r2SCAN predicts that Bi2MgBa2 (space group Cmc2_1) (ε_[010] = -2.4%, uniaxial) has a largest Mg–ligand distance in the first coordination shell of 3.120 Å and an avg. transverse strain ε_T of 0.765 %.
r2SCAN gives PtCo4In (space group P-6m2) a N(E) within ~0.2 eV of E_F of 1.270 states/eV per atom, a DOS spin polarization near E_F of -75.69 % and a largest local spin magnetic moment μ_spin of 1.947 Bohr magnetons.
CAM-B3LYP gives Cu4SnSiS6 (space group Cm) a theoretical direct band gap of 3.391 eV. As measured, Cu2Sn0.5Si0.5S3 (alloy, Cc) has a band gap of 1.4 eV.
HSE06 gives Ni3PdFeCu3 (space group P4mm) (remark: doubtful: the cell isn't fully relaxed) a theoretical energy band gap of 0.0 eV.
TASK gives Ga2B2P3Sb (space group R3m) ((0001)-plane biaxial strain: +4.5%) a hole effective mass (harmonic mean over directions) of 0.188 mₑ.
PBEsol predicts that SnHg2SiAs4 (space group Ama2) has a formation energy of 0.1 eV atom⁻¹.
r2SCAN predicts that Zn3Cd3S2Te4 (space group Pm) has a theoretical direct band gap of 0.640 eV.
PET-OMAD-S (machine-learned potential) gives Re2Ta2S6TeSe (space group Cm) a lowest ω_opt(Γ) (< 0 if imaginary) of -161.8 1/cm.
WC gives Pb2CdBeS4 (space group P3m1) an electron effective mass m* of 0.90 mₑ.
PET-OMAD-S (machine-learned potential) gives CdHgZn6Te8 (space group Cm) (-1.5% uniaxial strain along [010]) an atomic volume of 29 A^3/atom.
r2SCAN gives Rb2SnClBr5 (space group I4mm) (remark: doubtful) a hole effective mass (harmonic mean over directions) of 1.151 mₑ.
r2SCAN predicts that KLi2ICl2 (space group I-42m) (remark: doubtful) has a hole effective mass (harmonic mean over directions) of 2.146 mₑ.